First-principles data

formula & symmetry & system & method & remark & result & experiment \\
\hline
tetragonal K4IrO4 & I4/m, tetragonal & neutral oxygen vacancy (VO), 36 atoms per supercell, pure elements as reference & MACE-MPA-0 (machine-learned potential) & - & formation energy E_f 3.40 eV & - \\
half-Heusler ScNiSb & F-43m & (110) surface, 10.7 Å film & r²SCAN & - & surface energy σ 1.51 J m-2 & - \\
BaTa2O6 & Pbam & (100) surface, 12.2 Å film & GGA-PBE & - & conduction band minimum below the vacuum level 3.16 eV & - \\
rhombohedral Co3NiSi4 & R3, rhombohedral & neutral silicon vacancy (VSi) (next to 6 Co, 1 Ni and 6 Si), supercell of 32 atoms & GGA-PBE & doubtful: the average over energy may be far from the value at the Fermi level itself, and can even change the other way & mean density of states in a window of roughly ±0.4 eV centred on EF 0.376 states/eV per atom & - \\
InCl & - & slab model of the (001) surface, roughly 9 Å in thickness, outermost In sites occupied by Li & GGA-PBEsol & - & E_vac − E_VBM 5.94 eV & - \\
orthorhombic ordered NiGe0.5Si0.5 & Pmm2, orthorhombic & (110) slab, film 11.4 angstroms in thickness & PET-OMat-S (machine-learned potential) & - & surface energy σ 0.80 J m-2 & - \\
tetragonal Ti2AgIn & P4mm, tetragonal & (110) slab, film 9.3 angstroms in thickness & RPBE & - & vacuum work function 3.94 eV & - \\
CuPt-ordered In0.5Ga0.5P & R3m, rhombohedral & - & HSE06@PBE & - & theoretical Eg 1.21 eV & band gap = 1.8 eV (spontaneously ordered sample, approximate value) \\
NbW2Mo3 & C2/m & (100) surface, 9.5 Å film & r²SCAN & - & mean density of states in a window of roughly ±0.2 eV centred on EF 0.715 states/eV per atom & - \\
hexagonal ordered Si0.5Sn0.5 & P63mc, hexagonal & - & HSE06@PBE & - & theoretical Eg 0.68 eV & - \\
rhombohedral HfZrCN & R3m, rhombohedral & neutral zirconium vacancy (VZr), supercell of 28 atoms & GGA-PBE & - & mean density of states in a window of roughly ±0.4 eV centred on EF 0.170 states/eV per atom & - \\
rhombohedral SbI3 & - & - & PBE+D3(BJ) & - & length of lattice vector a 7.390 Å; c lattice constant 20.48 Å; ρ 5.169 g cm⁻³; average nearest-neighbor distance 3.018 Å; Sb–neighbour distance averaged over the 6 closest atoms 3.034 Å & a = 7.5, c = 20.93 Å (DO5), density = 4.92 g/cm³ (290 K) \\
Ge31P & I-43m & - & r²SCAN & - & mean density of states in a window of roughly ±0.4 eV centred on EF 0.190 states/eV per atom & - \\
KNiS2 & C2/c & (001) surface, 10.2 Å film & GGA-PBE & - & mean density of states in a window of roughly ±0.2 eV centred on EF 0.801 states/eV per atom & - \\
tetragonal Mn2ZnAl & P4/mmm, tetragonal & (110) slab, film 5.7 angstroms in thickness & LDA & - & vacuum work function 4.42 eV & - \\
rhombohedral Al4C3 & - & (11-20) slab, film 8.4 angstroms in thickness & GGA-PBE & - & conduction band minimum below the vacuum level 3.78 eV & - \\
rhombohedral ordered Al0.25Ga0.75As0.25P0.75 & R3m, rhombohedral & - & PET-MAD-S 1.6 (machine-learned potential) & - & mixing enthalpy with respect to P-43m AlGa3P4 and P-43m AlGa3As4 6.934 meV/atom & - \\
orthorhombic S & Cmmm, orthorhombic & (001) slab, film 10.3 angstroms in thickness & r²SCAN & - & mean density of states in a window of roughly ±0.2 eV centred on EF 0.490 states/eV per atom & - \\
AlN & Fm-3m & (110) surface, 4.3 Å film & r²SCAN & - & surface energy σ 3.89 J m-2 & - \\
AlB2-type ZrB2 & - & neutral zirconium vacancy (VZr), supercell of 24 atoms & WC & - & mean density of states in a window of roughly ±0.4 eV centred on EF 0.188 states/eV per atom & - \\
ordered PtSe1.75Te0.25 & - & phosphorus on the selenium site (PSe) (site 4 of 7) in a sheet, site fraction 1/14 & GGA-PBE & doubtful & vacuum work function 4.97 eV & - \\
CoAl & R-3m & - & PW91 & - & V/N 11.6 Å^3/atom & - \\
tetragonal Sc2CN & P4/mmm, tetragonal & (110) slab, film 11.5 angstroms in thickness & GGA-PBEsol & - & theoretical Eg 0.00 eV & - \\
dhcp Al & P63/mmc & B substituting for Al (site 1 of 2), under +2% of biaxial strain in the (0001) plane, 1 in 36 & GGA-PBEsol & - & energy of substitution 1.91 eV & - \\
tetragonal BNbO4 & I41/amd, tetragonal & (110) slab, film 8.7 angstroms in thickness & WC & - & E_vac − E_VBM 7.74 eV & - \\
monoclinic TiVP2Te6 & C2, monoclinic & two-dimensional crystal, 1L & rVV10 & - & average nearest-neighbor distance 2.565 Å; z_max − z_min of the atomic positions 3.650 Å; length of lattice vector a 6.996 Å; unit-cell parameter b 11.80 Å & - \\
ilmenite KSbO3 & - & (11-20) slab, film 8.1 angstroms in thickness & GGA-PBE & - & E_vac − E_VBM 6.07 eV & - \\
rhombohedral InGaS3 & R3c, rhombohedral & (11-20) slab, film 6.4 angstroms in thickness & GGA-PBEsol & - & theoretical direct band gap 1.097 eV & bulk InGaS3 (P61): band gap = 2.73 eV (imaging spectroscopic ellipsometry) \\
orthorhombic MgAg2 & Cmcm, orthorhombic & (001) slab, film 9.5 angstroms in thickness & GGA-PBE & doubtful: it includes the strain energy of another functional's geometry & surface energy σ 0.75 J m-2 & - \\
Hf2CuAl3 & Cm & (010) surface, 8.6 Å film & MACE-MPA-0 (machine-learned potential) & - & surface energy σ 1.63 J m-2 & - \\
cubic perovskite KBiO3 & - & - & PBE+D3(BJ) & - & incompressibility 84 GPa & - \\
NaCl-type TlBr & - & (001) slab, film 6.8 angstroms in thickness & PBE0@PBE & - & E_vac − E_VBM 6.54 eV & - \\